First-principles data

Task: estimate the DD-r2SCANH with spin-orbit coupling result for K2PdTe2 (Immm).
Answer: offset of the lowest direct gap above the band gap computed with DD-r²SCANH 0.97 eV

Task: estimate the r2SCAN meta-GGA result for UTa3C2N2 (P-6m2).
Answer: net magnetization 0.00 μB/atom

Task: estimate the r2SCANh result for Ra2LaBiO6 (R3).
Answer: computed minimum direct energy gap 3.50 eV, ρ 8.01 g cm⁻³ and energy above the lowest-energy combination of other phases 157 meV atom⁻¹

Task: estimate the r2SCAN meta-GGA result for BaAlSiH (P3m1).
Answer: net magnetization 0.00 μB/atom

Task: estimate the r2SCAN meta-GGA result for AgTi(PO4)2 (C2/m).
Answer: maximum on-site magnetic moment 0.46 Bohr magnetons, μ0M 0.00 T and lowest energy among non-FM spin configurations, referenced to FM -10 meV per magnetic atom

Q: What does r2SCAN meta-GGA give for U5Si2P2 (Cmce)?
A: The net magnetization is 1.72 μB/atom.

Q: What does r2SCAN+U give for NiVCl6 (P-31m) (remark: the magnetic order is undecided)?
A: The maximum on-site magnetic moment is 1.66 Bohr magnetons, the μ0M is 0.17 T and the lowest energy among non-FM spin configurations, referenced to FM is 0.0 meV per magnetic atom.

Q: What does r2SCAN+rVV10 give for LiTaOF4 (C2)?
A: The net magnetization is 0.00 μB/atom.

Q: What does r2SCAN meta-GGA give for ilmenite-type CaSnO3?
A: The net magnetization is 0.00 μB/atom.

Q: What does r2SCAN+rVV10 give for PtSeS (Pca21)?
A: The average volume per atom is 21.4 Å³/atom.

Task: estimate the r2SCAN meta-GGA result for Sr2ZrReO6 (P21/c).
Answer: enthalpy of formation -2.95 eV/atom

Q: What does r2SCAN+rVV10 give for KCoO2 (P41212)?
A: The maximum on-site magnetic moment is 2.52 Bohr magnetons, the μ0M is 0.00 T and the lowest energy among non-FM spin configurations, referenced to FM is -276 meV per magnetic atom.

Q: What does HSE06 hybrid DFT give for BaLu2O4 (Cmcm)?
A: The computed minimum direct energy gap is 4.47 eV, the ρ is 8.67 g cm⁻³ and the energy above the lowest-energy combination of other phases is 45 meV atom⁻¹.

Task: estimate the r2SCAN meta-GGA result for B2 MgAg.
Answer: ρ 6.09 g cm⁻³, cohesive energy of the solid 2.50 eV/atom and N(EF) 0.27 per eV per atom
When it is measured, the density is 6.111 g/cm³ (beta', single crystal, 77 K).

Q: What does r2SCAN meta-GGA give for filled skutterudite LaRu4As12 (Im-3)?
A: The computed bandgap is 0.00 eV.
In experiments on it, the band gap is 0 eV (filled skutterudite, a metal, no gap).

Task: estimate the PBEsol+DMFT at 600 K result for La2Mn2O2S3 (I-4m2) (double counting: following, kelvin: 600).
Answer: percentage of magnetic-ion-derived states at the poorer edge of the DMFT gap Eg, reported as 0 if Eg is zero or set by a wide band 34 %

Q: What does r2SCAN+U give for Na2Lu2FeO5 (P1)?
A: The average volume per atom is 12.9 Å³/atom.

Task: estimate the r2SCAN meta-GGA result for MnNi4P (P3m1).
Answer: maximum on-site magnetic moment 3.84 Bohr magnetons, μ0M 1.08 T, abs(P(EF)) 7 % and lowest energy among non-FM spin configurations, referenced to FM 13 meV per magnetic atom

Q: What does r2SCAN meta-GGA give for La3SbTe3 (C2)?
A: The average volume per atom is 32.8 Å³/atom.

Q: What does r2SCAN+rVV10 give for PbAu2S2 (C2/c)?
A: The ρ is 9.17 g cm⁻³, the energy above the lowest-energy combination of other phases is 12 meV atom⁻¹ and the cohesive energy of the solid is 3.67 eV/atom.

Task: estimate the r2SCAN+rVV10 result for MgH6F8 (P-3).
Answer: average volume per atom 9.6 Å³/atom

Task: estimate the a test of r2SCAN+U's magnetic order (no splitting calculated) result for Ag2Mn3Cl8 (R-3m).
Answer: average altermagnetic splitting ⟨ΔE⟩ from HSE06 0.000 eV

Q: What does r2SCAN+U give for Cu2CoO4 (R3m)?
A: The average volume per atom is 9.9 Å³/atom.

Q: What does r2SCAN meta-GGA give for BaTlAsP6 (P21/m)?
A: The average volume per atom is 27.7 Å³/atom.

Q: What does DFT (PBE) give for VIr3 (I4/mmm)?
A: The ρ is 18.47 g cm⁻³, the energy above the lowest-energy combination of other phases is 59 meV atom⁻¹, the cohesive energy of the solid is 7.30 eV/atom and the N(EF) is 0.65 per eV per atom.

Q: What does r2SCAN meta-GGA give for Ra2GdBiO6 (P4/mmm)?
A: The average volume per atom is 16.9 Å³/atom.

Q: What does HSE06 hybrid DFT give for beta-BaZn2P2?
A: The computed bandgap is 0.54 eV.

Q: What does r2SCAN meta-GGA give for CsCuFe2S4 (Cm)?
A: The average volume per atom is 28.0 Å³/atom.

Task: estimate the HSE06 hybrid DFT result for LiCaAlF6 (P312).
Answer: average volume per atom 11.3 Å³/atom
As measured, LiCaAlF6 (P-31c) has a volume of 11.63 Å³/atom (diffraction).

Q: What does HSE06 hybrid DFT give for rhombohedral LaAlO3?
A: The average volume per atom is 10.8 Å³/atom.
As measured, it has a volume of 11.05 Å³/atom (diffraction).

Q: What does DFT (PBE) give for C14 YMg2?
A: The bulk elastic modulus is 43 GPa.

Q: What does DFT (PBE) give for α-cristobalite GeO2?
A: The ρ is 3.66 g cm⁻³, the energy above the lowest-energy combination of other phases is 7 meV atom⁻¹ and the cohesive energy of the solid is 4.91 eV/atom.
In the lab, GeO2 (phase not stated) shows a cohesive energy of 340.9 kcal/mol (atomization energy per formula unit). In the lab, GeO2 (α, tetragonal, P42/mnm) shows a density of 6.239 g/cm³ (293 K).